First-principles data

At the r2SCAN level, KLaSiS4 (space group #11) (uniaxial strain ∥ [100]: -1.5%, transverse dimensions constant) shows an energy difference ΔE with respect to the unstrained lattice of 1.190 meV/atom and a uniaxial stress (tension positive) of -0.902 GPa. According to PBE, MgCd2Se3 (space group #156) (ordering with P3m1 symmetry, 17% of pairs unlike) has an enthalpy of formation of -0.83 eV atom⁻¹. According to PBEsol, In3Ga2AlP6 (space group #21) (remark: doubtful) has an average high-frequency dielectric constant of 10.56 and a n_∞ (orientational average) of 3.250. At the PBE+U level, double perovskite Sr2CoReO6 shows a largest local spin magnetic moment μ_spin of 2.480 μ_B. At the GLLB-SC level, ordered CuAl0.25Ga0.75O2 (space group #164) (biaxial ε_∥ = +2.4%, (0001) plane) shows a theoretical bandgap energy of 1.98 eV. According to PBEsol, rock-salt lead selenide has a lattice parameter a of 6.104 Å, a density of 8.356 g/cm^3 and an average nearest-neighbour interatomic distance of 3.052 Å. Experimentally, it has a = 6.124 Å and a density of 8.15 g/cm³ (cubic). At the MACE-MPA-0 (machine-learned potential) level, LuAl3O6 (space group #146) shows a bulk modulus K of 192 GPa. At the SevenNet-l3i5 (machine-learned potential) level, HfTiO4 (space group Pc) shows a cell volume per atom of 11.0 Å³/atom. At the HSE06@PBE level, a sheet of ordered In0.5Ga0.5S0.5Se0.5 (remark: doubtful) shows a VBM depth below vacuum of 6.56 eV. According to r2SCAN, NiCuAl2 (space group #123) has a cell volume per atom of 12.3 Å³/atom. At the AM05 level, manganese bismuth (space group #194) (biaxial ε_∥ = -0.75%, (11-20) plane) shows a magnetization M of 1.69 μB/atom. As measured, MnBi (P63/mmc) has a net moment of 2.05 μB/atom (at 5 K, by magnetometry, on a single crystal). At the PBE level, cubic hafnia (remark: doubtful: it includes the strain energy of another functional's geometry) shows an enthalpy of formation of -3.38 eV atom⁻¹. In experiments on HfO2 (phase not stated), the formation enthalpy is -271.5 kcal/mol (298 K). At the rev-vdW-DF2 level, MnTiO2Br2 (space group #25) shows a cell volume per atom of 18.7 Å³/atom. At the r2SCAN level, CuCd4P3 (space group #187) (at 1 GPa) shows a density of states N(E) averaged over approximately E_F ± 0.2 eV of 0.252 states/eV per atom. At the HSE06 level, ordered Sc0.5Ga0.5N (space group #156) (biaxial ε_∥ = +3%, (11-20) plane) shows a theoretical E_g^dir of 2.910 eV. According to BLYP+D3(BJ), ordered SnS1.5Se0.5 (space group #8) (biaxial ε_∥ = +1.2%, (100) plane) has a theoretical E_g^dir of 0.865 eV. According to optB88-vdW, CdAl2SiO6 (space group #164) has a m_h* (harmonic average over directions) of 1.405 mₑ. At the PBE level, NiRh2Al5 (space group #25) shows a cell volume per atom of 14.3 Å³/atom. According to r2SCAN, Cs2YAgF6 (space group #225) (biaxially strained by +4.5% in the (110) plane, cell otherwise fixed) (remark: doubtful) has a m_h* (harmonic average over directions) of 2.681 mₑ. According to PBEsol, MoOs2Al (space group #225) has a density of states N(E) averaged over approximately E_F ± 0.2 eV of 0.603 states/eV per atom, an average electron speed at the Fermi level of 3.597 10⁵ m/s, a Hill shear modulus of 123.4 GPa, an E_VRH of 325.2 GPa, an elastic stiffness c11 of 423.2 GPa and an elastic stiffness c12 of 235.2 GPa. At the r2SCAN level, ordered In0.5Ga0.5P0.5Sb0.5 (space group #160) (at 3 GPa) shows a Hill shear modulus of 34.34 GPa, an E_VRH of 89.22 GPa, an elastic stiffness c11 of 128.9 GPa, an elastic stiffness c12 of 49.01 GPa and an elastic stiffness c13 of 41.69 GPa. According to HSE06@PBE, InGaAl2O6 (space group Cm) (+1% uniaxial strain along [001]) has a theoretical E_g^dir of 4.514 eV. According to rigid-ion Morse (force field), anatase-type ZrO2 (space group I41/amd) (+3% uniaxial strain along [001], other dimensions held) has an energy difference ΔE with respect to the unstrained lattice of 8.978 meV/atom and a uniaxial stress (tension positive) of 6.667 GPa. At the HSE06 level, YSc2In2N5 (space group #44) (biaxially strained by +2% in the (001) plane, cell otherwise fixed) shows a theoretical E_g^dir of 2.116 eV.